| formula | symmetry | system | theory | result | measured |
|---|---|---|---|---|---|
| KLiSe | P4/nmm | - | r2SCAN meta-GGA | volume 24.4 Å³ per atom | volume = 24.62 Å³/atom (diffraction) |
| triclinic Bi₃TaO₇ | P1̄ | - | DD-RSH-CAM with spin-orbit coupling | calculated band gap 4.39 eV | - |
| tetragonal BaAuZn₂Ge | I4mm | - | r2SCAN meta-GGA | density 8.10 g/cm³; energy above competing phases 6 meV/atom; cohesive energy 2.97 eV/atom; states at Fermi level 0.33 per eV per atom | - |
| trigonal LuCuS₂ | P3m1 | - | HSE06+D3 | calculated band gap 2.38 eV | - |
| orthorhombic SmPtGe | Pnma | - | r2SCAN meta-GGA | phonon-limited resistivity at 300 K along the best direction 33.89 μΩ cm | - |
| trigonal Mn₄Ta₂O₉ | P3̄c1 | - | r²SCAN+U | bulk modulus 159 GPa | bulk modulus = 153.3 GPa (powder, high-pressure synchrotron XRD) |
| orthorhombic Cu₂GeS₃ | Imm2 | (0 1 0) surface | r2SCAN meta-GGA | surface energy 0.38 J/m² | - |
| La2TiO5 | Pnma | temperature: 300 | HSE06 hybrid DFT | share of the heat-carrying phonons' scattering that is by four-phonon collisions at 300 K by the Boltzmann equation in HSE06 10.2 %; free path beyond which half of the heat is carried at 300 K by the Boltzmann equation in HSE06 19.7 nm | - |
| PtTe | R-3m | - | vdW-DF3-opt2 | net magnetic moment 0.00 μB per atom | - |
| orthorhombic KCeAuS₃ | Cmcm | - | r²SCAN+rVV10 | net magnetic moment 0.00 μB per atom | - |
| triclinic Bi₂FeGaO₆ | P1 | - | r²SCAN+U | lowest optical vibration at Γ 49 cm⁻¹ | - |
| tetragonal La₃ZrPd₁₂ | P4/mmm | (1 1 2) surface | r2SCAN meta-GGA | surface energy 1.47 J/m² | - |